Crystal; Symmetry; experiment; Functional; Computed band gap [eV]
chalcopyrite InGaP2; -; InGaP2 (phase not stated): band gap = 1.8 eV; HSE; 1.97
Li2CdGeS4; Pmn21; band gap = 3.1 eV (powder, diffuse reflectance); HSE; 3.46
Cs2Mg2Te3; C2/m; -; HSE; 2.53
CsCuScBr6; P1; -; HSE; 1.90
C17H15FO3S; P-1; -; HSE; 4.07
ZrTiPd2Sn2; Pm; -; HSE; 0.69
CeEuCoH6; F-43m; -; HSE; 0.77
Hf2NbAg; P4/mmm; -; r²SCAN; 0.00
K2Mg(NH2)4; P21/c; -; r²SCAN; 3.07
LiTlNpCl6; P-31c; -; HSE; 2.96
SrCa2MgPd; P4/mmm; -; r²SCAN; 0.00
Pb2MgIrO6; P21/c; -; HSE; 0.52
Ca(AsF6)2; I-42d; -; HSE; 8.23
CsEuHgTe3; Cmcm; -; HSE; 0.00
Na3P11; Pbcn; -; HSE; 2.58
Cu3PtO6; R3; -; HSE; 0.52
Fe3O2F4; P1; -; r2SCAN+U; 0.87
Sr2Ca2Sb2S; I4/mmm; -; r2SCAN+rVV10; 1.13
PtTi4S8; C2/m; -; HSE; 0.00
C3H4CuN3S; P21/c; -; HSE; 3.76
Sc8As3Te4S; R-3m; -; r²SCAN; 0.00
Ti2Br3Cl3; Pm; -; HSE; 2.47
CdCoIO6; P312; -; HSE; 3.27
KReOBr4; C2/m; -; HSE; 0.00